DFT results

NaNbN2 in R-3m
functional: PBE0@PBE
calculated E_gap: 2.7 eV

zirconium disulfide, 2D sheet, +0.75% in-plane biaxial strain
functional: HSEsol
calculated E_gap: 2.1 eV

h-boron nitride, (0001) biaxial strain, ε = -1.5%
functional: DFT (LDA)
calculated smallest direct gap: 3.557 eV
experimental value: BN (hexagonal (layered), P63/mmc): smallest direct gap 6.42 eV (film, 300 K, photocurrent excitation spectroscopy)

BaMn2Sb2 in I4/mmm, no. 139, [110] axis strained uniaxially by +1.2%
functional: DFT-PBEsol
remark: not the ground state
electronic DOS in a window of about ±0.2 eV centered on the Fermi energy: 0.876 states/eV per atom
spin polarization around the Fermi energy: -43.12 %
highest spin moment of any atom: 3.392 μB
total energy per atom referenced to zero strain: 0.547 meV atom⁻¹
axial stress under uniaxial loading (tensile positive): 0.592 GPa
experimental value: unstrained BaMn2Sb2 (tetragonal ThCr2Si2-type, I4/mmm): ordered moment 3.83 μB (single crystal, for Mn, 6 K, single-crystal neutron diffraction)

LuNaSSe in I4_1md, no. 109, uniaxial strain ∥ [110]: +1.5%, transverse dimensions constant
functional: PBE0+D3(BJ)-ATM
calculated smallest direct gap: 3.604 eV

NaI in Fm-3m, -0.5% biaxial strain in the (111) plane
functional: AM05
V/N: 34 Å³ per atom
experimental value: unstrained NaI (Fm-3m): volume 33.90 Å³/atom (diffraction)

NaLiBa6N2 in P-6m2, no. 187, (0001) biaxial strain, ε = +1%
functional: DFT-PBEsol
V/N: 41 Å³ per atom

Cd2InC in Cmcm, no. 63
functional: DFT-PBE
V/N: 22 Å³ per atom

AlB3P4 in P-43m, no. 215, [111] axis strained uniaxially by +0.5%
functional: DFT-PBEsol
remark: doubtful
static ε_r: 10

Ba2OBr2 in Cmmm
functional: DFT-PBE
conduction-band effective mass: 0.63 m₀

ordered HgS0.5Se0.5 in Cm, no. 8, (001) biaxial strain, ε = +1.2%
functional: DFT-PBEsol
longest Se–X distance (X = first-shell neighbor): 2.672 angstrom
out-of-plane strain normal to (001): -1.555 %

Al2Cu in P-3m1, no. 164, (0001) biaxial strain, ε = -1.2%
functional: DFT-PBE
unit cell dimension a: 2.825 angstrom
length of lattice vector c: 6.294 angstrom
mass per unit volume: 4.487 g/cm³
average nearest-neighbor distance: 2.578 angstrom
shortest bond length from Cu to its first coordination sphere: 2.578 angstrom
longest Cu–X distance (X = first-shell neighbor): 2.825 angstrom
experimental value: unstrained Al2Cu (θ, I4/mcm): density 4.27 g/cm³

CdI2-type vanadium(II) chloride
functional: PBE+D3(BJ)
remark: not the ground state
mass per unit volume: 3.203 g/cm³
average nearest-neighbor distance: 2.472 angstrom
unit cell dimension a: 3.607 angstrom
length of lattice vector c: 5.607 angstrom
mean bond length between the Cl site and its 3 nearest neighbours: 2.472 angstrom
experimental value: density 3.09 g/cm³ (293 K), a = 3.6, c = 5.83 Å (CdI2 type, X-ray powder diffraction)

B2SbAs in R3m, no. 160
functional: DFT-HSE06
calculated smallest direct gap: 1.888 eV

Mg4Sb2Se in P4/mmm, no. 123
functional: DFT-PBEsol
electronic DOS in a window of about ±0.2 eV centered on the Fermi energy: 0.386 states/eV per atom

TaPtAs2Cl2 in Pm, no. 6, same cell size and shape as TaPtAs2Br2
functional: DFT (LDA)
electronic DOS in a window of about ±0.2 eV centered on the Fermi energy: 0.346 states/eV per atom

Ni2TeCS2 in P21, +0.5% biaxial strain in the (001) plane
functional: DFT-PBE
longest C–X distance (X = first-shell neighbor): 2.094 angstrom
out-of-plane strain normal to (001): -0.449 %

ordered In0.25Ga0.75Sb in P3m1, no. 156
functional: DFT-PBEsol
heat of formation: -0.1 eV atom⁻¹

CdZn3S4 in Pm, -2.4% biaxial strain in the (100) plane, other dimensions held
functional: Stillinger-Weber (force field)
total energy per atom referenced to zero strain: 14.86 meV atom⁻¹
mean in-plane stress (negative in compression): -4.979 GPa

Cd8SSe7 in Pm
functional: DFT-PBE
calculated smallest direct gap: 0.763 eV

zinc-blende cadmium sulphide in F-43m, no. 216
functional: GW (G0W0@PBE)
calculated E_gap: 1.9 eV
experimental value: band gap 2.42 eV (sphalerite, 298 K)

CrTi2HfN4 in Pmmm, no. 47, (001) biaxial strain, ε = +1%
functional: DFT-PBEsol
unit cell dimension a: 3.056 angstrom
lattice parameter b: 4.338 angstrom
length of lattice vector c: 5.919 angstrom
mass per unit volume: 8.090 g/cm³
average nearest-neighbor distance: 2.095 angstrom
shortest bond length from Ti to its first coordination sphere: 2.069 angstrom

Sc2Ge3S6 in R3m, no. 160
functional: rev-vdW-DF2
mass per unit volume: 3.590 g/cm³
average nearest-neighbor distance: 2.497 angstrom
unit cell dimension a: 3.638 angstrom
length of lattice vector c: 60.54 angstrom
average S-site bond length (first coordination sphere): 2.534 angstrom

YInN2 in R-3m, no. 166
functional: WC
calculated E_gap: 1.4 eV

Ni3In2PBr in R3m, no. 160
functional: PET-OMat-S (machine-learned potential)
lowest optical phonon frequency at Γ (imaginary shown as negative): 79.45 cm^-1

Sc2GaAlN4 in P4/mmm
functional: r2SCAN+SOC
V/N: 10 Å³ per atom

TaNb4N5 in Amm2
functional: PET-OMat-S (machine-learned potential)
remark: without LO-TO splitting
maximum zone-center phonon frequency (no LO-TO splitting): 569 cm^-1

KNiPS4 in P42/mnm
functional: PET-OMat-S (machine-learned potential)
V/N: 28 Å³ per atom

SnSi2O6 in C2, +1.5% uniaxial strain along [100]
functional: DFT-PBEsol
total energy per atom referenced to zero strain: 0.375 meV atom⁻¹
axial stress under uniaxial loading (tensile positive): 0.601 GPa

Mg3HgSe2Te2 in Pmmm, no. 47
functional: PET-OMat-S (machine-learned potential)
lowest optical phonon frequency at Γ (imaginary shown as negative): -35.39 cm^-1

cubic BaMoO3, (110) biaxial strain, ε = -2%
functional: vdW-DF-C09
remark: doubtful: the k-mesh, or the interpolation on it, may be too coarse
electronic DOS in a window of about ±0.2 eV centered on the Fermi energy: 0.363 states/eV per atom

Ga4TeSe2S in P3m1, no. 156
functional: r2SCAN+rVV10
V/N: 25 Å³ per atom